DFT results

When oxygen-site nitrogen in Cu₂O [Pn3̄m, no. 224] (1 in 8) is calculated with DFT (r2SCAN), the calculated widest gap near the Fermi level is 0.781 eV and the calculated gap between filled and empty levels is 0.000 eV. When undoped Cu2O (Pn-3m) is measured, the band gap is 2.2 eV (direct).
We ran DFT (r2SCAN) on IrS₂ [Pnma, no. 62] and found that its calculated widest gap near the Fermi level is 0.636 eV and its calculated gap between filled and empty levels is 0.636 eV. In experiments on IrS2 (Pnma), the band gap is 0.9 eV (powder, 300 K, optical absorption).
We ran PW91 on titanium-site niobium in Ti₂ZrSr₃O₉ [P3̄, no. 147] (1 in 6) and found that its calculated widest gap near the Fermi level is 2.352 eV and its calculated gap between filled and empty levels is 0.000 eV.
When aluminum-site silicon (site 2 of 4) in Al₂GaInN₄ [Cm, no. 8] (1 in 8) is calculated with DFT-PBEsol, the calculated widest gap near the Fermi level is 1.371 eV and the calculated gap between filled and empty levels is 0.000 eV.
When the neutral carbon vacancy (site 1 of 5) in 15R-SiC [R3m, no. 160] (40-atom cell) is calculated with DFT (LDA), the calculated widest gap near the Fermi level is 0.712 eV and the calculated gap between filled and empty levels is 0.035 eV. In the lab, undoped SiC (15R, R3m) shows a band gap of 2.99 eV.
We ran optB86b-vdW on arsenic-site sulfur (next to 3 Al and 1 Ga) in AlGa₂As₃ [P2₁, no. 4] (1 in 12) and found that its calculated widest gap near the Fermi level is 0.695 eV and its calculated gap between filled and empty levels is 0.000 eV.
When W₂Se₃Te [P3m1, no. 156] is calculated with DFT-PBEsol, the calculated widest gap near the Fermi level is 0.706 eV and the calculated gap between filled and empty levels is 0.706 eV.
We ran DFT-PBEsol on TiZr₃O₈ [I4̄2m, no. 121] and found that its calculated widest gap near the Fermi level is 3.428 eV and its calculated gap between filled and empty levels is 3.428 eV.
When a neutral Pt-on-Se antisite (site 2 of 2) in Pt4TeS3Se4 [P3] (36-atom cell) is calculated with rev-vdW-DF2, the calculated widest gap near the Fermi level is 0.248 eV and the calculated gap between filled and empty levels is 0.248 eV.
We ran rev-vdW-DF2 on MoWSe₂Te₂ [P3m1, no. 156] (under +2.25% of biaxial strain in the (0001) plane) and found that its calculated widest gap near the Fermi level is 0.651 eV and its calculated gap between filled and empty levels is 0.651 eV.
We ran DFT-PBE on Al₃In₂N₅ [R3̄m, no. 166] and found that its calculated widest gap near the Fermi level is 2.098 eV and its calculated gap between filled and empty levels is 2.098 eV.
We ran GLLB-SC on Zn₄Cd₂Se₃Te₃ [P3m1, no. 156] and found that its calculated widest gap near the Fermi level is 1.110 eV and its calculated gap between filled and empty levels is 1.110 eV.
When 8H-ZnS is calculated with PBE0@PBE, the calculated widest gap near the Fermi level is 3.933 eV and the calculated gap between filled and empty levels is 3.933 eV. Experimentally, it has a band gap of 3.83 eV (8H).
When beta-Si₃N₄ is calculated with HSE06@PBE, the calculated widest gap near the Fermi level is 5.729 eV and the calculated gap between filled and empty levels is 5.729 eV. In experiments on Si3N4 (amorphous), the band gap is 5.0 eV (approximate value).
When the neutral strontium vacancy in tausonite (TiSrO₃) (40-atom cell) is calculated with TPSS, the calculated widest gap near the Fermi level is 2.029 eV and the calculated gap between filled and empty levels is 0.000 eV. As measured, undoped TiSrO3 (Pm-3m) has a band gap of 3.24 eV (powder, diffuse reflectance).
We ran PBE+D3 on the neutral oxygen vacancy (3-fold site) in Au₂O₃ [Fdd2, no. 43] (30-atom cell) and found that its calculated widest gap near the Fermi level is 0.483 eV and its calculated gap between filled and empty levels is 0.483 eV.
We ran DFT-PBE on the neutral nitrogen vacancy (site 2 of 2) in orthorhombic MgSiN₂ [Pna2₁, no. 33] (32-atom cell) and found that its calculated widest gap near the Fermi level is 2.099 eV and its calculated gap between filled and empty levels is 0.427 eV. Experiment gives undoped MgSiN2 (wurtzite-type superstructure, orthorhombic, Pna21) a band gap of 5.6 eV (powder, X-ray absorption and emission spectroscopy).
When VTaO₅ [P2₁/m, no. 11] is calculated with DFT (r2SCAN), the calculated widest gap near the Fermi level is 1.851 eV and the calculated gap between filled and empty levels is 1.851 eV.
We ran PW91 on the neutral oxygen vacancy (next to 1 Ge, 1 Hf and 1 Ti) in TiHfGe₂O₈ [Immm, no. 71] (36-atom cell) and found that its calculated widest gap near the Fermi level is 1.297 eV and its calculated gap between filled and empty levels is 1.297 eV.
When GeSi2 [Imm2] is calculated with DFT-PBEsol, the calculated widest gap near the Fermi level is 0.541 eV and the calculated gap between filled and empty levels is 0.541 eV.
We ran MS2 on Ge₃Si₅ [P3m1, no. 156] and found that its calculated widest gap near the Fermi level is 0.769 eV and its calculated gap between filled and empty levels is 0.769 eV.
When silicon-site aluminum (site 1 of 2) in Si₃GeO₈ [C2, no. 5] (1 in 12) is calculated with hybrid DFT (HSE06), the calculated widest gap near the Fermi level is 5.865 eV, the calculated gap between filled and empty levels is 0.623 eV, the net spin moment of the cell is 1 μB and the largest spin moment on one atom is 0.217 μB.
We ran TPSS on sulfur-site arsenic in a sheet of GaSBr (12.5% As) and found that its calculated widest gap near the Fermi level is 0.856 eV and its calculated gap between filled and empty levels is 0.000 eV.
We ran PBE+D3 on the neutral sulfur vacancy in GaInSSe [P6̄m2, no. 187] (32-atom cell) and found that its calculated widest gap near the Fermi level is 0.368 eV and its calculated gap between filled and empty levels is 0.368 eV.
We ran HSE03 on silicon-site gallium (site 1 of 3) in orthorhombic BaSi₂ (1 in 16) and found that its calculated widest gap near the Fermi level is 0.426 eV, its calculated gap between filled and empty levels is 0.261 eV, its net spin moment of the cell is 1 μB and its largest spin moment on one atom is 0.087 μB. As measured, undoped BaSi2 (Pnma) has a band gap of 1.3 eV.
We ran DFT-PBE on oxygen-site hydrogen (5-fold site) in Na₂RbBO₃ [Pmmn, no. 59] (16.7% H) (remark: doubtful) and found that its calculated widest gap near the Fermi level is 1.422 eV.
We ran revPBE+D3(BJ) on oxygen-site fluorine (site 1 of 3) in a sheet of PAsO₄ (1 in 16) and found that its calculated widest gap near the Fermi level is 2.177 eV and its calculated gap between filled and empty levels is 1.421 eV.
We ran DFT-PBEsol on zinc-site copper in ZnSiO₃ [R32, no. 155] (1 in 8) and found that its calculated widest gap near the Fermi level is 2.231 eV and its calculated gap between filled and empty levels is 0.000 eV.
We ran HSE06@PBE on nitrogen-site carbon in Ge₃N₄ [I4̄3d, no. 220] (1 in 16) and found that its calculated widest gap near the Fermi level is 2.177 eV, its calculated gap between filled and empty levels is 2.177 eV, its net spin moment of the cell is 1 μB and its largest spin moment on one atom is 0.236 μB.
When the neutral oxygen vacancy (next to 3 Sc and 1 Zn) in GaZnScO₄ [R3m, no. 160] (28-atom cell) is calculated with DFT (LDA), the calculated widest gap near the Fermi level is 1.290 eV and the calculated gap between filled and empty levels is 1.290 eV.
When an atomically thin sheet of GaTlSSe is calculated with HSE06@PBE, the calculated widest gap near the Fermi level is 1.181 eV and the calculated gap between filled and empty levels is 1.181 eV.
When zinc-site indium in ZnCdSe₂ [R3m, no. 160] (1 in 7) is calculated with RPBE, the calculated widest gap near the Fermi level is 0.570 eV and the calculated gap between filled and empty levels is 0.000 eV. When undoped ZnCdSe2 (alloy, F-43m) is measured, the band gap is 2.1 eV (experimental value quoted from Adachi's 2009 compilation).